| crystal | symmetry | case | observed | method | remark | formation energy from the elements [eV per atom] |
|---|---|---|---|---|---|---|
| LuAlO3 | R3m | - | - | SevenNet-0+D3(BJ) (machine-learned potential) | - | -3.30 |
| Hf5TaSiC3 | P3m1 | - | - | DFT-LDA | - | -0.56 |
| LaIr2Zn2 | I4/mmm | - | - | r2SCAN meta-GGA | - | -0.45 |
| CaPdBN | P4/nmm | - | - | DFT (PBEsol) | - | -1.00 |
| InB3N4 | Cm | - | - | rSCAN | doubtful: it includes the strain energy of another functional's geometry | -0.80 |
| ScGaB2O6 | R-3 | - | - | r2SCAN meta-GGA | - | -2.84 |
| YPd2Zn | Pmma | - | - | SevenNet-0 (machine-learned potential) | - | -0.71 |
| VPdS2 | P-6m2 | - | - | DFT-LDA | - | -0.91 |
| Nb4AlC3 | P63/mmc | - | - | OFR2 | doubtful: it includes the strain energy of another functional's geometry | -0.69 |
| V2Co3Ni3 | Pmmm | - | - | r2SCAN meta-GGA | doubtful | -0.13 |
| Ga2Al2BAs5 | P1 | P1-ordered, unlike-pair fraction 53% | - | DFT (PBEsol) | doubtful: it relaxed to a cell whose proportions differ from the given one's by over 8% | -0.21 |
| VS2 | Fmm2 | - | - | DFT-LDA | doubtful: it includes the strain energy of another functional's geometry | -1.05 |
| LaZnAlGaSn | P4mm | - | - | PET-OMAD-S (machine-learned potential) | - | -0.36 |
| Ti2Ir2Zn | P4/mbm | - | - | MACE-MPA-0 (machine-learned potential) | - | -0.62 |
| BaSrAu3Al4As | Pmm2 | - | - | HSE06 hybrid DFT | - | -0.62 |
| Hg2Mg2SeTe3 | P3m1 | - | - | MACE-MPA-0 (machine-learned potential) | - | -0.55 |
| ordered Zr0.75Ti0.25O2 | Cmmm | - | - | WC | doubtful: it includes the strain energy of another functional's geometry | -3.37 |
| Ba2AuN | Cmcm | - | - | MACE-MPA-0 (machine-learned potential) | - | -0.54 |
| KAgTlAlS4 | I-4 | - | - | DFT (PBEsol) | - | -0.62 |
| Mg2KAlTe4 | I-42m | - | - | r2SCAN meta-GGA | - | -0.93 |
| FeIr3Ga2 | P4/mmm | - | - | DFT (PBEsol) | - | -0.26 |
| Rb2Si3Te5 | C2/m | - | - | N12 | doubtful: it includes the strain energy of another functional's geometry | -0.19 |
| MgCu2SiS2Se2 | C2 | - | - | PET-MAD-S 1.6 (machine-learned potential) | - | -0.75 |
| CsCuF4 | P4/mmm | - | - | RPA@r2SCAN | - | -1.96 |
| ZrTi3Si3Ge | Pm | - | - | vdW-DF3-opt1 | doubtful: it includes the strain energy of another functional's geometry | -0.77 |
| Zn3Pb5S8 | Pm | - | - | PET-OMAD-S (machine-learned potential) | - | -0.51 |
| Ca2PbO3 | P-3m1 | - | - | DFT (PBEsol) | - | -2.36 |
| ScMnGe | P-62m | - | - | AM05 | - | -0.59 |
| epsilon-Ti2N | P42/mnm | - | formation enthalpy -397.4 kJ/mol (handbook value quoted as experimental) | RPA@r2SCAN | - | -1.31 |
| Ir6CdAl5 | Cmmm | - | - | DFT (PBEsol) | - | -0.73 |
| SrPd2GaAl | I-4m2 | - | - | PET-OMat-S (machine-learned potential) | - | -0.69 |
| Hf3S5Te | P3m1 | - | - | r2SCAN+D3(BJ) | - | -1.73 |